First-principles data

When orthorhombic CrAs is calculated with PBEsol, the mean atomic volume is 14 A^3/atom. In experiments on it, the volume is 15.57 Å³/atom (diffraction).
When ordered GaSn0.5Ge0.5S3 [Fdd2] (structure relaxed with r2SCAN+rVV10) is calculated with r²SCANh, the calculated band gap is 2.1 eV.
We ran r²SCANh on chalcostibite CuSbS2 [Pnma] and found that its mean atomic volume is 21 A^3/atom. Experiment gives CuSbS2 (Pnma) a volume of 20.69 Å³/atom (diffraction).
When cubic SiP2O7 [Pa-3] is calculated with revPBE, the cell parameter a is 7.784 Å. When SiP2O7 (Pa-3) is measured, a = 7.475 Å (cubic).